Q: What does SevenNet-l3i5 (machine-learned potential) give for NiAs-type nickel(II) selenide?
A: The mean atomic volume is 15 Å³ per atom.
In experiments on it, the volume is 15.55 Å³/atom (diffraction).

Q: What does r²SCAN give for Sc₂AsTe (R-3m)?
A: The mean atomic volume is 23 Å³ per atom.

Task: estimate the r²SCAN result for ScPt3Ga3 (R-3).
Answer: mean atomic volume 17 Å³ per atom

Task: estimate the GGA-PBEsol result for La₄BiSb₂Te (P-1).
Answer: mean atomic volume 34 Å³ per atom

Q: What does GGA-PBEsol give for In₃B₂PAs₄ (Imm2)?
A: The mean atomic volume is 21 Å³ per atom.

Q: What does HSE give for YIr₃B₂ (P6/mmm)?
A: The mean atomic volume is 13 Å³ per atom.
Experiment gives YIr3B2 (C2/m) a volume of 13.18 Å³/atom (diffraction).

Q: What does r2SCAN+rVV10 give for WCrB (Pnma)?
A: The mean atomic volume is 11 Å³ per atom.

Task: estimate the GGA-PBEsol result for K2PuCl6 (C2/m).
Answer: mean atomic volume 30 Å³ per atom
In the lab, it shows a volume of 31.14 Å³/atom (diffraction).

Q: What does MACE-MPA-0 (machine-learned potential) give for Fe₃Pt₅CoNi (Pm)?
A: The mean atomic volume is 14 Å³ per atom.

Task: estimate the r²SCAN result for LaPdCuGa (R3m).
Answer: mean atomic volume 20 Å³ per atom

Task: estimate the r²SCAN result for Ag₈Al₃Ga₃ (Pm).
Answer: mean atomic volume 17 Å³ per atom

Q: What does HSE give for Ti₈TaWCo₆ (I4/mmm)?
A: The mean atomic volume is 14 Å³ per atom.

Q: What does MACE-MPA-0 (machine-learned potential) give for Mg₂Cu₂HfSiO₈ (C2/m)?
A: The mean atomic volume is 11 Å³ per atom.

Task: estimate the r2SCAN+D3(BJ) result for 1T-TiS2 (P-3m1).
Answer: mean atomic volume 19 Å³ per atom
In experiments on it, the volume is 19.14 Å³/atom (diffraction).

Q: What does r2SCAN+SOC give for Nb₂W₃Mo₄ (P-3m1)?
A: The mean atomic volume is 16 Å³ per atom.

Task: estimate the GGA-PBEsol result for antiperovskite La₃InC.
Answer: mean atomic volume 28 Å³ per atom

Task: estimate the GGA-PBEsol result for Sr3LaMgIn3 (R3m).
Answer: mean atomic volume 32 Å³ per atom

Task: estimate the GGA-PBEsol result for Nb6SeS (Pm-3).
Answer: mean atomic volume 16 Å³ per atom

Task: estimate the PET-OMat-S+D3(BJ) (machine-learned potential) result for LiNbCoAl (F-43m).
Answer: mean atomic volume 13 Å³ per atom

Task: estimate the r²SCAN result for Lu₂Zr₂O₇ (C2/m).
Answer: mean atomic volume 16 Å³ per atom

Task: estimate the PET-MAD-S 1.6 (machine-learned potential) result for RbBrF₂ (R-3m).
Answer: mean atomic volume 27 Å³ per atom

Q: What does r²SCAN give for Ni₅GaAs (P4/mmm)?
A: The mean atomic volume is 12 Å³ per atom.

Q: What does HSE12s give for V₄TiNbGa₄ (P4/m)?
A: The mean atomic volume is 15 Å³ per atom.

Task: estimate the r²SCAN result for LiBaSr₃B₃N₆ (R-3m).
Answer: mean atomic volume 15 Å³ per atom

Q: What does HISS give for Sc₂Mn₂PbSi (Imma)?
A: The mean atomic volume is 20 Å³ per atom.

Task: estimate the GGA-PBEsol result for La₂FeAlO₆ (I4/m) (remark: not the ground state).
Answer: mean atomic volume 11 Å³ per atom

Task: estimate the GGA-PBEsol result for Eu₂ZnIn₃ (Cm).
Answer: mean atomic volume 25 Å³ per atom

Q: What does PET-OMat-S (machine-learned potential) give for Fe₄NiInGa (Cm)?
A: The mean atomic volume is 13 Å³ per atom.

Task: estimate the EAM (force field) result for Pt6CuNi3Al6 (I4mm) (remark: doubtful: it relaxed to a cell whose proportions differ from the given one's by over 8%).
Answer: mean atomic volume 14 Å³ per atom

Task: estimate the MS1 result for Sc₂Pt₄SiGe (Amm2).
Answer: mean atomic volume 16 Å³ per atom

Q: What does GGA-PBEsol give for Hg₂Mg₂SSe₃ (Cm)?
A: The mean atomic volume is 27 Å³ per atom.

Q: What does PET-OMat-S (machine-learned potential) give for Nb₆CN₂ (P-31m)?
A: The mean atomic volume is 14 Å³ per atom.